Relaxed structures from a DFT study of Ta on Ge's site in GeSe (Pnma)

They can include metastable forms and reference structures, such as a clean host or a free molecule. Learned potentials proposed many of the starting structures, and made any amorphous part.

A periodic cell (Ge23Se24Ta, charge -3), relaxed in DD-RSH-CAM:
48
Lattice="0 -3.7969 -9.0978 0 -11.3908 0 -10.9665 0 -4.5489" pbc="T T T"
Ge -9.787 -10.4 -13.068
Ge -9.955 -6.59 -13.036
Ta -10.325 -14.233 -12.61
Se -9.273 -8.528 -11.403
Se -9.461 -12.193 -11.329
Se -9.439 -4.866 -11.296
Ge -6.855 -4.729 -11.076
Ge -6.872 -12.311 -11.035
Ge -6.765 -8.502 -10.908
Ge -0.992 -12.829 -9.455
Ge -0.944 -4.217 -9.468
Se -7.051 -2.84 -9.358
Se -7.053 -10.448 -9.249
Se -7.023 -6.578 -9.242
Se -3.709 -8.568 -9.033
Se -3.371 -4.676 -8.972
Se -3.424 -12.44 -8.91
Ge -9.558 -10.416 -8.785
Ge -9.525 -6.627 -8.812
Ge -9.519 -2.843 -8.797
Ge -3.928 -6.616 -7.357
Ge -3.977 -10.517 -7.33
Ge -3.899 -2.889 -7.236
Se -9.309 -12.363 -7.125
Se -9.318 -8.508 -7.055
Se -9.308 -4.745 -7.076
Se -1.584 -10.416 -6.615
Se -1.583 -6.646 -6.572
Se -1.427 -2.88 -6.45
Ge -6.913 -4.703 -6.291
Ge -6.996 -12.209 -6.185
Ge -7.005 -8.652 -6.167
Ge -1.371 -12.287 -4.85
Ge -1.445 -8.541 -4.857
Se -7.447 -2.812 -4.654
Se -3.889 -12.357 -4.569
Se -3.973 -8.572 -4.58
Se -7.316 -6.628 -4.616
Se -3.953 -4.758 -4.586
Ge -1.417 -4.781 -4.572
Se -7.882 -10.462 -4.494
Ge -4.221 -6.683 -2.87
Ge -4.206 -10.455 -2.782
Ge -4.147 -2.877 -2.837
Se -1.718 -10.411 -2.396
Se -1.692 -2.88 -2.385
Se -1.773 -6.722 -2.31
Ge -1.336 -4.789 -0.77

A periodic cell (Ge23Se24Ta, charge +1), relaxed in DD-RSH-CAM:
48
Lattice="0 -3.7969 -9.0978 0 -11.3908 0 -10.9665 0 -4.5489" pbc="T T T"
Ta -10.179 -14.268 -13.234
Se -9.473 -12.329 -11.625
Se -9.477 -4.742 -11.575
Se -9.258 -8.527 -11.416
Ge -7.032 -12.376 -10.813
Ge -6.822 -8.473 -10.734
Ge -7.054 -4.61 -10.671
Ge -1.283 -8.603 -9.45
Se -7.283 -10.437 -9.139
Se -3.654 -12.454 -9
Se -3.79 -8.575 -9.008
Se -7.223 -6.568 -9.015
Se -3.591 -4.745 -9.047
Se -7.514 -2.727 -9.039
Ge -9.729 -10.369 -8.502
Ge -9.708 -6.59 -8.443
Ge -10.018 -2.771 -8.242
Ge -4.07 -10.517 -7.349
Ge -4.004 -6.656 -7.327
Ge -3.947 -2.937 -7.329
Se -1.347 -2.852 -6.883
Se -1.576 -10.417 -6.827
Se -1.513 -6.694 -6.847
Se -9.354 -4.722 -6.759
Se -9.416 -8.557 -6.727
Se -9.436 -12.096 -6.613
Ge -6.824 -4.63 -6.289
Ge -6.893 -12.2 -6.161
Ge -6.878 -8.522 -6.2
Ge -0.886 -4.811 -5.254
Ge -1.101 -12.26 -5.178
Ge -1.295 -8.565 -5.088
Se -3.645 -12.488 -4.699
Se -3.823 -8.527 -4.646
Se -7.091 -6.558 -4.599
Se -7.173 -2.777 -4.553
Se -7.528 -10.363 -4.518
Se -3.382 -4.779 -4.446
Ge -9.579 -6.553 -4.074
Ge -9.648 -2.905 -4.037
Ge -4.248 -10.54 -3.091
Ge -4.057 -6.668 -2.874
Ge -3.941 -2.877 -2.884
Se -1.812 -10.46 -2.464
Se -1.587 -6.747 -2.075
Se -1.481 -2.793 -2.032
Ge -1.26 -8.801 -0.641
Ge -1.234 -0.685 -0.616

A periodic cell (Ge23Se24Ta, net moment 1 μB), relaxed in DD-RSH-CAM:
48
Lattice="0 -3.7969 -9.0978 0 -11.3908 0 -10.9665 0 -4.5489" pbc="T T T"
Ge -9.761 -10.365 -13.125
Ge -9.791 -6.691 -13.088
Ta -10.334 -14.232 -12.663
Se -9.499 -12.212 -11.384
Se -9.269 -8.535 -11.423
Se -9.45 -4.848 -11.361
Ge -6.939 -12.297 -10.953
Ge -6.911 -4.667 -10.987
Ge -6.759 -8.487 -10.9
Se -7.13 -2.807 -9.266
Se -7.087 -10.419 -9.224
Se -7.036 -6.564 -9.222
Se -3.461 -12.436 -9.087
Se -3.659 -8.563 -9.062
Se -3.492 -4.714 -9.012
Ge -9.559 -10.391 -8.674
Ge -9.51 -6.619 -8.709
Ge -9.592 -2.843 -8.67
Ge -4.004 -10.511 -7.441
Ge -3.981 -6.667 -7.367
Ge -3.999 -2.851 -7.391
Se -9.312 -12.343 -7.022
Se -9.294 -8.496 -6.99
Se -9.248 -4.731 -6.987
Se -1.6 -10.425 -6.719
Se -1.602 -6.632 -6.591
Se -1.531 -2.928 -6.587
Ge -6.824 -4.694 -6.235
Ge -6.968 -12.206 -6.139
Ge -6.947 -8.607 -6.139
Ge -1.301 -12.298 -5.009
Ge -1.4 -8.549 -4.972
Se -3.805 -12.386 -4.565
Se -7.263 -6.613 -4.582
Ge -1.391 -4.872 -4.613
Se -7.311 -2.807 -4.574
Se -7.838 -10.431 -4.496
Se -3.91 -8.593 -4.532
Se -3.908 -4.756 -4.518
Ge -4.117 -10.51 -2.858
Ge -4.157 -6.687 -2.825
Ge -4.063 -2.863 -2.796
Se -1.568 -10.48 -2.436
Se -1.665 -6.663 -2.366
Se -1.581 -2.836 -2.3
Ge -1.236 -4.771 -0.724
Ge -1.062 -8.978 -0.52
Ge -1.094 -0.564 -0.492
